Formula; Space group; System; experiment; Method; Remark; Result
rhombohedral ordered AlAs0.2Sb0.8; R3m, #160; -; -; AM05; -; theoretical minimum direct band gap 0.500 eV
rhombohedral FeMnO3; R-3, #148; -; -; DFT-LDA; doubtful: it includes the strain energy of another functional's geometry; ΔHf -1.7 eV per atom
cubic hafnium(IV) oxide; Pa-3, #205; fixed RuO2 cell; -; r²SCAN; -; "avg. NN distance rNN 1.977 Å; ⟨dNN⟩ (Hf site, 6-fold coordination) 1.977 Å"
orthorhombic V4CN3; Cmm2, #35; -; -; r²SCAN; -; average volume per atom 9 Å³/atom
hexagonal RhPd; P-6m2, #187; -; -; TM; -; theoretical band gap 0.0 eV
cubic TiRu3B; Pm-3m, #221; -; -; r²SCAN; -; theoretical band gap 0.0 eV
monoclinic WO3; P21/c; +1% uniaxial strain along [010]; -; GGA-PBEsol; doubtful: the cells may differ in a second way, such as a distortion that only some of them made, so their differences needn't come from the stated change; "strain energy per atom -0.112 meV per atom; axial stress under uniaxial loading (tensile positive) -0.104 GPa"
rhombohedral LaH2Br; R-3m, #166; under 1.5 GPa pressure; -; rVV10; -; average volume per atom 18 Å³/atom
orthorhombic CsGaH2; Cmcm, #63; -; -; GGA-PBEsol; -; lowest zone-center optical phonon frequency (negative if imaginary) 53.15 cm-1
cubic Nb6RhAu; Pm-3, #200; -; -; GGA-PBEsol; without LO-TO splitting; highest phonon wavenumber at q = 0 (without LO–TO splitting) 283 cm-1
trigonal HfV2S2Se4; P3m1, #156; -; -; r2SCAN+rVV10; -; ΔHf -1.1 eV per atom
rhombohedral SrNiAuZn; R3m, #160; fixed SrNiCuZn cell; -; MACE-MPA-0 (machine-learned potential); without LO-TO splitting; highest phonon wavenumber at q = 0 (without LO–TO splitting) 222 cm-1
orthorhombic Pb2HfOS3; Immm, #71; fixed Ba2HfOS3 cell; -; HSE; -; theoretical minimum direct band gap 2.019 eV
tetragonal CaPd2SiAs; I4mm, #107; -; -; GGA-PBEsol; -; bulk modulus K 111 GPa
rhombohedral Li3MoO3F3; R3, #146; under 4.5 GPa pressure; -; PBEsol+DMFT; -; "maximum long-time d-shell magnetic moment in the paramagnetic phase 0.007 μ_B; maximum instantaneous local moment of a d shell 1.538 μ_B"
tetragonal CoNiIr4; P4/mmm, #123; -; -; DFT-LDA; -; "electronic density of states near the Fermi level (within about 0.2 eV) 1.276 states/eV per atom; spin polarisation of the electronic states near the Fermi level -1.07 %; highest spin moment of any atom 1.108 μ_B"
rhombohedral Ga7NAs6; R3m, #160; -; -; GGA-PBEsol; -; average volume per atom 21 Å³/atom
SiP; P63/mmc; -; SiP (Cmc21): band gap = 1.71 eV; mTASK; -; theoretical band gap 0.0 eV
orthorhombic ordered In0.75Ga0.25P0.5As0.5; Amm2, #38; -; -; HSE; -; average volume per atom 26 Å³/atom
orthorhombic VAu4; Fmmm, #69; -; -; HSE; -; average volume per atom 17 Å³/atom
tetragonal CaCuPN; P4/nmm, #129; -; -; GGA-PBEsol; -; "electronic density of states near the Fermi level (within about 0.2 eV) 0.184 states/eV per atom; G_Hill 62.94 GPa; E_VRH 158.7 GPa; c11 181.0 GPa; c12 60.73 GPa; c13 67.11 GPa"
tetragonal K2ZnSiS4; I-4, #82; -; -; PET-OMAD-S (machine-learned potential); -; average volume per atom 24 Å³/atom
cubic ordered Zr0.75Ti0.25AgIn; P-43m, #215; -; -; PET-MAD-S 1.6 (machine-learned potential); -; average volume per atom 22 Å³/atom
tetragonal ZrIr2Zn; P4/mmm, #123; -; -; r2SCAN+SOC; -; ΔHf -0.7 eV per atom
rhombohedral SrSnS2; R-3m, #166; fixed SrPbS2 cell; -; HSE; -; theoretical minimum direct band gap 1.953 eV
Ti2ZnGa; P4/mmm; -; -; HSE; -; ΔHf -0.3 eV per atom
tetragonal Ta2AuAl; I4/mmm, #139; -; -; SCAN; -; average volume per atom 16 Å³/atom
hexagonal BaMgCu; P-6m2, #187; -; -; GGA-PBEsol; without LO-TO splitting; highest phonon wavenumber at q = 0 (without LO–TO splitting) 215 cm-1
tetragonal ordered Zr0.5Ti0.5PtSi; P-4m2, #115; -; -; MS1; -; me* 0.56 m_0
hexagonal V2GaN; P63/mmc, #194; -; -; BLYP; doubtful: it includes the strain energy of another functional's geometry; ΔHf -0.7 eV per atom
rhombohedral ordered InSbS1.5Se1.5; R3m, #160; -; -; HSE06+D3(BJ); -; lowest zone-center optical phonon frequency (negative if imaginary) 22.84 cm-1
rhombohedral ordered Ca2NBr0.5I0.5; R-3m, #166; -; -; HSE; -; "theoretical minimum direct band gap 3.498 eV; harmonic average of the effective mass of holes over crystal directions 0.643 m_0"